First-principles data

Compound	Space group	System	Theory	Computed smallest direct gap [eV]	observed
Ba2GaTaO6 (barium gallium tantalum oxide)	P4/mmm	-	HSE06@PBE	3.538	-
InAlPAs	P3m1	-	LDA	0.664	-
Bi2Te3	-	sheet	r2SCAN+SOC	0.521	-
GaAlSb2 (gallium aluminum antimonide)	Cm	+2.4% equibiaxial strain in (001)	HSE06@PBE	0.606	-
ZnCdBi4O12	Pm	-0.8% biaxial strain in the (100) plane	r2SCAN	0.170	-
MgZnW2O8 (magnesium zinc tungsten oxide)	P2	+1% [001] uniaxial strain	HSE06@PBE	5.015	-
PtS2 (platinum sulfide)	-	sheet	GFN1-xTB (tight binding)	1.564	-
rhombohedral KNbO3	R3m	-	GW (G0W0 from LDA)	4.734	-
SrPbSn2O6 (strontium lead tin oxide)	I-42m	-	PBEsol	2.002	-
InAlSb2 (indium aluminum antimonide)	P3m1	+0.75% [11-20] uniaxial strain	HSE06@PBE	0.947	-
CdZn3O4 (cadmium zinc oxide)	Cm	+2% [100] uniaxial strain	PBE	0.293	CdZn3O4 (alloy, P63mc): band gap = 2.46 eV (film, near-band-edge luminescence)
α-cristobalite SiO2	P41212	-	GLLB-SC	9.984	SiO2 (P42/mnm): optical gap = 8.75 eV (single crystal, 290 K, optical absorption threshold)
MgZnAsI	P3m1	-	HSE06	1.357	-
NaCl-type BrRb	-	+1% equibiaxial strain in (001)	PBE0@PBE	6.201	unstrained BrRb (Fm-3m): band gap = 7.7 eV (single crystal)
Rb2LiRhF6	P-3m1	-	LDA	2.153	-
YAlGa2N4 (yttrium aluminum gallium nitride)	Pm	-	PBE	2.063	-
KAg3O2 (potassium silver oxide)	P-3m1	-	PBE	1.384	-
3C-SiC	F-43m	-	LDA	4.601	smallest direct gap = 6.0 eV (3C, 298 K)
LaYSc2O6	I-42m	+1.5% biaxial strain in the (110) plane	LDA	2.996	-
Ge3N8Si3	C2	-2.4% [001] uniaxial strain	PBE	3.231	-
In3Al2As5 (indium aluminum arsenide)	Imm2	at the lattice parameters of In3Al2P5	PBE	1.103	-
rock-salt ZnO	Fm-3m	-	GW (G0W0 from PBE)	3.201	ZnO (P63mc): band gap = 3.3 eV (298 K)
Ga5In3S2Se6	P3m1	-1% equibiaxial strain in (0001)	LDA	0.738	-
InAlN2	P-6m2	-	GW (G0W0 from PBE)	2.444	Al0.5In0.5N (alloy, wurtzite, P63mc): optical gap = 2.56 eV (film, sputtered on sapphire, degenerate n-type 10^20-10^21 cm-3, Burstein-Moss shifted)
InGaAlN3 (indium gallium aluminum nitride)	P3m1	-	GW (G0W0 from PBE)	1.533	-
Pb2SSe	R-3m	+1% equibiaxial strain in (0001)	HSE06@PBE	0.619	unstrained PbS0.5Se0.5 (alloy, Fm-3m): band gap = 0.33 eV (300 K)
Br2ClCsPb	P4/mmm	-	GW (G0W0 from LDA)	2.951	Br2ClCsPb (alloy, Pnma): band gap = 2.59 eV
wurtzite AlSb	-	-	LDA	0.841	AlSb (zincblende, F-43m): smallest direct gap = 2.4 eV
GaSe	-	sheet	HSE06	3.169	-
InGa2AlO6 (indium gallium aluminum oxide)	R3	-	HSE06@PBE	4.396	-
MgCdTe2 (magnesium cadmium telluride)	R3m	+1.5% equibiaxial strain in (0001)	PBE	1.250	-
B6N5P	Cm	-2.4% equibiaxial strain in (001)	HSE06@PBE	2.901	-